First-principles data

tetragonal In₅AgTe₄Se₄ (P-42m) by r2SCAN+rVV10 => magnetic moment 0.00 μB per atom
La6Be3Sc4Si3O24 (I-43d) by HSE06 => calculated band gap 4.59 eV
In31MoO32 (P4mm) by r2SCANh (remark: the magnetic order is undecided) => magnetic moment 0.05 μB per atom
orthorhombic NaO₂ (Cmcm) by r2SCAN => bulk modulus 48 GPa
SrCa(O2)(OH)2 (C2/m), (11-1) surface by r2SCAN => surface energy 0.50 J/m²
tetragonal ZnHgSe₂ (I-42d) by r2SCAN+rVV10 => bulk modulus 60 GPa
CaCd11Zn11BeO24 (P1) by B3LYP => formation energy -1.52 eV per atom
(110)-oriented cubic Co₉Se₆S₂ surface (Fm-3m) by PET-MAD, on structures that it relaxed and DFT didn't (remark: on (110), N next to Co, H to S) => barrier to splitting gaseous NH3 by a learned potential, which relaxed the structures 1.06 eV, barrier to splitting adsorbed NH3 by a learned potential, which relaxed the structures 2.20 eV, transition-state energy for splitting NH3 by a learned potential, which relaxed the structures 1.06 eV, energy of NH3's fragments side by side by a learned potential, which relaxed the structures 0.77 eV
(11-1)-oriented monoclinic ThCs₂Cl₄F₂ surface (C2/m) by r2SCAN+rVV10 => surface energy 0.24 J/m²
rhombohedral CaK₄F₆ (R-3c) by HSE06 => calculated band gap 8.40 eV
orthorhombic Hg₂V₆Ta₃B₁₆ (Immm) by r2SCAN => formation energy -0.63 eV per atom
cubic ScBa₂SbO₆ (Fm-3m) by G₀W₀@r2SCAN => calculated band gap by G0W0 6.08 eV; vs expt.: band gap 4.2 eV (powder, diffuse reflectance)
MgWN2 (R3m) by r2SCAN => density 10.02 g/cm³, energy above competing phases 39 meV/atom, cohesive energy 5.85 eV/atom
cubic Bi₃Sr (Pm-3m) by r2SCAN => formation energy -0.48 eV per atom
Na2AgAl13Te20 (P1), (1-10) surface by r2SCAN => surface energy 0.16 J/m²
monoclinic Bi₃SbS₆ (P2₁/m) by r2SCAN+rVV10 => shear modulus 10 GPa, Young's modulus 27 GPa